Computed values

## Hf5TiNi4Zn2 (I4/mmm)
PET-OMat-S (machine-learned potential) results
E_f: -0.32 eV atom⁻¹

## NaLiZnSe2(010) (C2/m), 8.1 Å film
r2SCAN meta-GGA results
E_surf: 0.50 J m-2

## SrIn2Ge2O8 (P-3)
r2SCAN meta-GGA results
elastic modulus C44: 17.56 GPa
Poisson's ratio (Voigt–Reuss–Hill average): 0.380
longitudinal sound velocity vl (polycrystalline): 4.925 km/s
speed of sound (shear waves, polycrystal): 2.164 km/s
Debye temperature (elastic): 283.2 K

## Sc3InAl4N8 (Cm), neutral V_Al center (site 2 of 4), 32-atom cell
r2SCAN meta-GGA results
remark: doubtful: the moment doesn't fit the electron count, so bands are partly filled on this k-mesh
computed largest spacing between adjacent energy levels near the Fermi level: 1.007 eV
computed energy gap between occupied and unoccupied states: 0.000 eV

## MgScRhPt(110) (F-43m), 6.7 Å film
r2SCAN+SOC results
density of states within about 0.2 eV of the Fermi energy: 0.445 states/eV per atom

## MnRh6Al5 (Cmmm)
DFT-LDA results
density of states within about 0.4 eV of the Fermi energy: 0.267 states/eV per atom
spin polarization ratio near the Fermi energy: 13.69 %
largest atomic spin magnetic moment: 3.695 Bohr magnetons

## Ru2CoCuAl4, (110) slab, about 8 Å thick
HSE06 hybrid DFT results
magnetic moment per atom: 0.13 μB per atom

## Zr2InAl(100) (I-4m2), 8.3 Å film
BLYP results
density of states within about 0.2 eV of the Fermi energy: 0.839 states/eV per atom

## WMo3(110) (Fm-3m), 8.9 Å film
MS1 results
remark: doubtful: it includes the strain energy of another functional's geometry
E_surf: 3.22 J m-2

## SrGa2S4 (I422)
DFT (PBEsol) results
directionally averaged hole effective mass (harmonic mean): 0.827 m0
shear modulus (VRH average): 24.18 GPa
E_VRH: 60.16 GPa
elastic modulus C11: 61.27 GPa
elastic modulus C12: 23.05 GPa
elastic modulus C13: 19.49 GPa

## NaLiMn3Te4 (Cm)
SCAN results
remark: doubtful
me*: 2.70 m0

## Sr5InGa5 (P-6m2), neutral V_Ga center (4-fold site), 33-atom cell, from the pure elements
r2SCAN meta-GGA results
formation enthalpy: 1.37 eV

## θ-Al2O3 (C2/m)
r2SCAN meta-GGA results
a: 11.79 Å
lattice constant b: 2.909 Å
lattice constant c: 5.619 Å
D_calc: 3.621 g/cm3
mean nearest-neighbour (NN) spacing: 1.785 Å
β (conventional cell): 104.1 degrees
measured: a = 11.854, b = 2.904, c = 5.622 Å (neutron powder diffraction, on the paper's own axes), density = 3600 kg/m³ (θ, approximate value)

## La2Ir2Ni (C2/m), Pt_Ir center, 1 in 12
r2SCAN+rVV10 results
remark: doubtful: it includes the strain energy of another functional's geometry
energy of substitution: -0.79 eV

## SrAgBi(11-20) (P63mc), 9.8 Å film
HISS results
VBM depth below vacuum: 3.82 eV

## CoAl5 (P-3m1), (10-10) surface, 12.1 Å film
HSE06 hybrid DFT results
remark: doubtful
vacuum work function: 4.10 eV

## MgZrSb(100) (P4/nmm), 10.8 Å film
HSE06 hybrid DFT results
computed band gap Eg: 0.00 eV

## BaAgSi (P63/mmc), (11-20) surface, 4.4 Å film
r2SCAN+SOC results
computed band gap Eg: 0.00 eV

## cubic WO3, Cd_W center, 1 in 8
SCAN+rVV10 results
energy of substitution: 12.73 eV

## Na2In2SiS6 (Cc), I substituting for S (site 1 of 6), 1 in 24
DFT (PBEsol) results
remark: doubtful: the moment doesn't fit the electron count, so bands are partly filled on this k-mesh
cell spin magnetic moment: 0.889 Bohr magnetons
largest atomic spin magnetic moment: 0.200 Bohr magnetons

## Zr4MoGe3 (I4/mcm)
PET-OMat-S (machine-learned potential) results
incompressibility: 134 GPa

## Bi3Se4 (R-3m), Ti_Bi center (site 1 of 2), 1 in 12
DFT-LDA results
density of states within about 0.4 eV of the Fermi energy: 0.528 states/eV per atom
spin polarization ratio near the Fermi energy: 23.70 %
cell spin magnetic moment: 1.504 Bohr magnetons
largest atomic spin magnetic moment: 1.253 Bohr magnetons

## Ir5GaAl4 (P4/mmm)
r2SCAN meta-GGA results
a: 3.003 Å
lattice constant c: 14.96 Å

## InGa3P3As (R3m), neutral As_In center, 32-atom cell, from the pure elements
r2SCAN+rVV10 results
formation enthalpy: 1.63 eV

## La3Co2Ge4(010) (C2/m), 6.2 Å film
DFT (PBEsol) results
density of states within about 0.2 eV of the Fermi energy: 0.838 states/eV per atom

## Cd3ZnSTe3(11-20) (R3m), 8.8 Å film
HSE12 results
computed smallest direct gap: 2.539 eV

## SnGeSeTe (R3m), (010) surface, 6.3 Å film
DFT (PBEsol) results
E_vac − E_CBM: 4.22 eV

## Mg5ZnO6 (P-3m1), neutral V_Mg center (site 2 of 3), 48-atom cell
r2SCAN meta-GGA results
remark: doubtful: the moment doesn't fit the electron count, so bands are partly filled on this k-mesh
cell spin magnetic moment: 1.813 Bohr magnetons
largest atomic spin magnetic moment: 0.278 Bohr magnetons

## MgWO4 (C2/c)
PET-OMat-S+D3(BJ) (machine-learned potential) results
remark: without LO-TO splitting
highest-frequency Γ mode without LO–TO splitting: 889 cm^-1
measured: MgWO4 (P2/c): highest zone-centre phonon = 917 cm⁻¹ (Raman spectroscopy)

## CsRbAgSb (P21/m), neutral V_Cs center, 32-atom cell
r2SCAN meta-GGA results
average outward breathing displacement of the defect's nearest neighbours: -0.066 Å
max. displacement of host atoms: 0.687 Å

## Sr4Ag (I4/m), (101) surface, 11.2 Å film
r2SCAN meta-GGA results
vacuum work function: 2.48 eV

## Pd3Ag7 (P-1), Pt substituting for Ag (site 3 of 4), 1 in 21
DFT (PBEsol) results
energy of substitution: 0.09 eV